Calculated properties

| Compound | Space group | Case | observed | Theory | Remark | Result |
|---|---|---|---|---|---|---|
| α-MoB | - | +3% axial strain in the [001] direction | unstrained MoB (I41/amd): volume = 10.23 Å³/atom (diffraction) | HSE06 | - | cell volume per atom 10.3 Å³ per atom |
| monoclinic AuNaCaGeS4 | C2, #5 | -4.5% biaxial strain parallel to (010) | - | r2SCAN | - | average electron effective mass 0.51 m₀ |
| CsInI3 | R-3 | +1.5% biaxial strain in the (0001) plane | - | r2SCAN | - | calculated band gap E_g 0.30 eV |
| perovskite NiKF3 | - | +0.75% biaxial strain parallel to (001) | - | PBEsol | - | cell volume per atom 12.7 Å³ per atom |
| tetragonal FeRuBa2O6 | P4/mmm, #123 | P4/mmm ordering, 33% unlike pairs | - | PET-OMat-S (machine-learned potential) | - | cell volume per atom 13.3 Å³ per atom |
| orthorhombic PdEu | Cmcm, #63 | - | - | optPBE-vdW | - | mean Fermi velocity ⟨v_F⟩ 0.361 10⁵ m/s; electron spin polarization in an energy window around E_F 96.01 %; largest on-site spin moment 6.530 μB |
| Mg2SbAs3 | Cmc21 | at 1.5 GPa | - | r2SCAN | - | calculated band gap E_g 0.79 eV |
| monoclinic C20H12Cl2N4O4 | Cc, #9 | - | - | PBEsol+D3 | doubtful | average electron effective mass 6.05 m₀ |
| monoclinic ordered AlAs0.25Sb0.75 | Pc, #7 | - | - | PBE0 | doubtful: it includes the strain energy of another functional's geometry | total-energy difference E − E(ordered I-42m) 4.182 meV/atom |
| rhombohedral HgSnPb3Te5 | R3m, #160 | - | - | HSE06 | - | calculated band gap E_g 0.41 eV |
| trigonal Ce2GeBr2 | P-3m1, #164 | - | - | rev-vdW-DF2+SOC | - | magnetization M 0.34 μB per atom |
| orthorhombic ordered Sn0.5Si0.5C3 | Amm2, #38 | -1% axial strain in the [010] direction | - | r2SCAN+rVV10 | - | calculated band gap E_g 0.00 eV |